Task: estimate the DFT-LDA result for lead incorporated on the yttrium sublattice in orthorhombic YAlN₂ (Pna2₁, #33) (1/8 substitution) (remark: doubtful).
Answer: theoretical widest gap near the Fermi level 1.019 eV

Q: What does HSE06 hybrid DFT give for chlorine incorporated on the nitrogen sublattice (site 1 of 2) in orthorhombic BeSiN₂ (x_Cl = 12.5%)?
A: The theoretical widest gap near the Fermi level is 2.422 eV and the theoretical gap between filled and empty levels is 2.422 eV.

Q: What does HISS give for antimony incorporated on the phosphorus sublattice in orthorhombic LaPS (Pnma, #62) (1/8 substitution)?
A: The theoretical widest gap near the Fermi level is 0.830 eV and the theoretical gap between filled and empty levels is 0.830 eV.

Q: What does DFT-LDA give for monoclinic Mo₄SSe₄Te₃ (Cm, #8)?
A: The theoretical widest gap near the Fermi level is 0.516 eV and the theoretical gap between filled and empty levels is 0.516 eV.

Task: estimate the HSE06 hybrid DFT result for orthorhombic BaCa₂MgSe₄ (Cmcm, #63).
Answer: theoretical widest gap near the Fermi level 2.777 eV and theoretical gap between filled and empty levels 2.777 eV

Task: estimate the DD-RSH-CAM result for beryllium incorporated on the silicon sublattice (site 2 of 4) in triclinic SiO₂ (P1, #1) (1/8 substitution) (remark: doubtful).
Answer: theoretical widest gap near the Fermi level 6.148 eV
When undoped SiO2 (amorphous) is measured, the band gap is 8.9 eV (approximate).

Q: What does HSE06 hybrid DFT give for monoclinic Mg₃CdZn₂S₆ (Cm, #8)?
A: The theoretical widest gap near the Fermi level is 3.319 eV and the theoretical gap between filled and empty levels is 3.319 eV.

Task: estimate the WC result for chalcopyrite AgInS₂ (I-42d, #122).
Answer: theoretical widest gap near the Fermi level 0.204 eV and theoretical gap between filled and empty levels 0.204 eV
As measured, AgInS2 (I-42d) has a band gap of 1.9 eV (chalcopyrite).

Task: estimate the HISS result for aluminum incorporated on the boron sublattice (site 1 of 2) in tetragonal Ga₃B₄P₇ (I-4m2, #119) (x_Al = 12.5%).
Answer: theoretical widest gap near the Fermi level 1.428 eV and theoretical gap between filled and empty levels 1.428 eV

Q: What does r2SCAN meta-GGA give for Ag substituting for V in tetragonal zircon BiVO4 (I41/amd) (1 in 6) (remark: doubtful: the moment doesn't fit the electron count, so bands are partly filled on this k-mesh)?
A: The theoretical widest gap near the Fermi level is 1.570 eV and the theoretical gap between filled and empty levels is 0.000 eV.

Task: estimate the DFT (PBEsol) result for germanium incorporated on the oxygen sublattice (site 1 of 3) in orthorhombic Ta₂O₅ (Pmmn, #59) (x_Ge = 2.5%).
Answer: theoretical widest gap near the Fermi level 1.054 eV and theoretical gap between filled and empty levels 0.462 eV
When undoped Ta2O5 (phase not stated) is measured, the band gap is 3.9 eV.

Task: estimate the HSE06 hybrid DFT result for Bi substituting for Y in fergusonite YNbO4 (C2/c) (1 in 4).
Answer: theoretical widest gap near the Fermi level 4.395 eV and theoretical gap between filled and empty levels 4.395 eV
In experiments on undoped YNbO4 (C2/c), the optical gap is 4.1 eV (absorbance spectrum).

Q: What does HSE06 hybrid DFT give for bismuth incorporated on the magnesium sublattice in tetragonal Mg₂Cd₃HgTe₆ (P-4m2, #115) (1/8 substitution)?
A: The theoretical widest gap near the Fermi level is 1.186 eV and the theoretical gap between filled and empty levels is 0.000 eV.

Task: estimate the DD-RSH-CAM result for orthorhombic KNbO₃.
Answer: theoretical widest gap near the Fermi level 4.421 eV and theoretical gap between filled and empty levels 4.421 eV

Task: estimate the HSE06 hybrid DFT result for rhombohedral MnTiF₆ (R-3, #148).
Answer: theoretical widest gap near the Fermi level 3.638 eV, theoretical gap between filled and empty levels 3.638 eV and largest spin moment on one atom 4.445 μB

Task: estimate the HSE06 hybrid DFT result for N substituting for O (2-fold site) in Ca3Ga2O6 (I4/mmm) (4.17% N).
Answer: theoretical widest gap near the Fermi level 2.318 eV, theoretical gap between filled and empty levels 2.318 eV, net spin moment of the cell 1 μB and largest spin moment on one atom 0.651 μB

Task: estimate the r2SCAN+D3(BJ) result for triclinic In₅Ga₃Se₇S (P1, #1).
Answer: theoretical widest gap near the Fermi level 0.993 eV and theoretical gap between filled and empty levels 0.993 eV

Q: What does HSE06 hybrid DFT give for monoclinic InGa₆As₆Sb (Cm, #8)?
A: The theoretical widest gap near the Fermi level is 0.282 eV and the theoretical gap between filled and empty levels is 0.282 eV.

Q: What does HSE06 hybrid DFT give for calcium incorporated on the tantalum sublattice in trirutile-type MgTa₂O₆ (1/8 substitution)?
A: The theoretical widest gap near the Fermi level is 2.731 eV, the theoretical gap between filled and empty levels is 0.000 eV, the net spin moment of the cell is 2.999 μB and the largest spin moment on one atom is 0.637 μB.
In the lab, undoped MgTa2O6 (P42/mnm) shows a band gap of 4.28 eV (absorption edge in optical transmission).

Q: What does HSE06 hybrid DFT give for monoclinic Mg₃Pb₁₂Te₂S₁₀Se₃ (Cm, #8) (near configuration)?
A: The theoretical widest gap near the Fermi level is 1.064 eV, the theoretical gap between filled and empty levels is 1.064 eV and the interaction energy of the pair (negative for attraction) is -0.069 eV.

Task: estimate the HSE06 hybrid DFT result for selenium incorporated on the germanium sublattice in ilmenite-type MgGeO₃ (R-3, #148) (1/8 substitution).
Answer: theoretical widest gap near the Fermi level 4.124 eV and theoretical gap between filled and empty levels 4.124 eV
In experiments on undoped MgGeO3 (Pbca), the optical gap is 5.68 eV (polycrystal, 295 K, diffuse reflectance).

Task: estimate the DD-r2SCANH result for SrBe2PAs (I4mm).
Answer: theoretical widest gap near the Fermi level 1.311 eV and theoretical gap between filled and empty levels 1.311 eV

Q: What does LAK give for a neutral germanium monovacancy (site 1 of 2) in trigonal ordered Ge₁.₅Si₁.₅N₄ (P3, #143) (cell size N_atoms = 28)?
A: The theoretical widest gap near the Fermi level is 2.301 eV and the theoretical gap between filled and empty levels is 0.340 eV.

Q: What does DD-PBE0 give for rhombohedral GaAl₆PAs₆ (R3m, #160)?
A: The theoretical widest gap near the Fermi level is 1.935 eV and the theoretical gap between filled and empty levels is 1.935 eV.

Q: What does B1WC give for orthorhombic ZnGeO₃ (Pnma, #62)?
A: The theoretical widest gap near the Fermi level is 3.652 eV and the theoretical gap between filled and empty levels is 3.652 eV.

Q: What does HSEsol give for a substitutional cobalt impurity (site 1 of 3) in open-framework Si (Si24) (1/60 substitution)?
A: The theoretical widest gap near the Fermi level is 0.520 eV, the theoretical gap between filled and empty levels is 0.520 eV, the net spin moment of the cell is 1 μB and the largest spin moment on one atom is 1.583 μB.
Experimentally, undoped Si (Si24, orthorhombic, Cmcm) has a band gap of 1.3 eV (direct, approximate value).

Q: What does M06-2X give for scheelite-type YVO4 (I41/a)?
A: The theoretical widest gap near the Fermi level is 7.855 eV and the theoretical gap between filled and empty levels is 7.855 eV.
Measurements on YVO4 (zircon, I41/amd) find a band gap of 3.8 eV (single crystal, optical absorption and reflectance).

Q: What does HSE06 hybrid DFT give for La substituting for Ba (10-fold site) in Ba2V3O9 (P21) (1 in 4) (remark: doubtful: the run may have ended in a false, metastable or unconverged electronic or spin state)?
A: The theoretical widest gap near the Fermi level is 1.471 eV, the theoretical gap between filled and empty levels is 0.000 eV and the largest spin moment on one atom is 1.303 μB.

Task: estimate the AM05 result for S substituting for O (6-fold site) in Ac2O3 (P-3m1) (1 in 27).
Answer: theoretical widest gap near the Fermi level 3.467 eV and theoretical gap between filled and empty levels 3.467 eV

Task: estimate the DSH result for orthorhombic CsSc₂F₇ (Cmmm, #65).
Answer: theoretical widest gap near the Fermi level 11.72 eV and theoretical gap between filled and empty levels 11.72 eV

Q: What does ωB97X give for orthorhombic MgInGaO₄ (Imma, #74)?
A: The theoretical widest gap near the Fermi level is 8.604 eV and the theoretical gap between filled and empty levels is 8.604 eV.

Task: estimate the r2SCAN meta-GGA result for neutral antisite radium on the zirconium sublattice in cubic Ra₂ZrSnO₆ (Fm-3m, #225) (cell size N_atoms = 40).
Answer: theoretical widest gap near the Fermi level 3.660 eV and theoretical gap between filled and empty levels 0.000 eV